When orthorhombic W3GeSi5 in Imm2 (+1.5% shear deformation between [100] and [001]) is calculated with PBE, the mean distance to the nearest neighbour is 2.602 Å, the shortest distance from Ge to its first shell of neighbours is 2.652 Å and the longest distance from Ge to its first shell of neighbours is 2.706 Å.
We ran rSCAN on trigonal Sc2GaN3 in P-3m1 and found that its volume is 10.7 Å³ per atom.
When monoclinic Si in C2/m ((001) plane strained biaxially by +0.8%) is calculated with PET-OMat-S (machine-learned potential), the energy relative to the unstrained cell is 1.300 meV/atom and the mean in-plane stress, positive in tension is 1.201 GPa.
When CdI2-type MgBr2 is calculated with SevenNet-0+D3(BJ) (machine-learned potential), the volume is 26.8 Å³ per atom.
We ran PBEsol on Ni2GeSi in P21/m and found that its energy of formation is -0.48 eV per atom.
We ran PBEsol on orthorhombic GeSi2O6 in C222 ((100) plane strained biaxially by +2.4%) (remark: doubtful) and found that its hole mass (harmonic mean over directions) is 2.675 m_e.
When hexagonal TaNbW2Se8 in P-6m2 is calculated with r2SCAN+rVV10, the density of states within about 0.4 eV of the Fermi level is 0.360 states/eV per atom.
When monoclinic FeGeO3 in C2/c is calculated with r2SCAN, the density of states within about 0.4 eV of the Fermi level is 0.102 states/eV per atom, the spin polarisation near the Fermi level is -90.78 % and the largest spin moment on one atom is 3.434 μB.
When orthorhombic YSc2Ga2N5 in Immm is calculated with PBEsol, the density is 5.700 g/cm³, the mean distance to the nearest neighbour is 2.173 Å, the lattice constant a is 3.153 Å, the lattice constant b is 4.566 Å, the lattice constant c is 15.71 Å and the mean distance from the Ga site to its 6 nearest neighbours is 2.231 Å.
We ran PBEsol on hexagonal LiO in P63/mmc and found that its volume is 8.2 Å³ per atom. In experiments on it, the volume is 8.37 Å³/atom (diffraction).
When hexagonal PrCrGe3 in P63/mmc is calculated with PBE, the volume is 19.0 Å³ per atom. As measured, it has a volume of 18.63 Å³/atom (295 K, diffraction).
We ran PBEsol on NbTi3Si4 in Pmmm and found that its lowest optical phonon at the zone centre (negative if imaginary) is 28.98 cm⁻¹.